Fe(IO3)3 (P63): calculated and measured properties

Highest zone-center phonon (calculated without LO-TO splitting)
- calculated, DFT (r2SCAN): 828 cm⁻¹
- experiment: 831 cm⁻¹ (Raman spectroscopy at ambient conditions)

Bulk modulus
- calculated, r2SCAN+U: 34 GPa
- calculated, DFT (r2SCAN): 33.8 GPa
- experiment: 55 GPa (synchrotron powder X-ray diffraction)

Band gap
- calculated, DFT (r2SCAN): 1.98 eV
- calculated, r2SCAN+U: 2.73 eV
- calculated, hybrid DFT (HSE06): 3.74 eV
- calculated, r2SCAN+rVV10: 1.92 eV
- experiment: 2.1 eV (powder, optical absorption)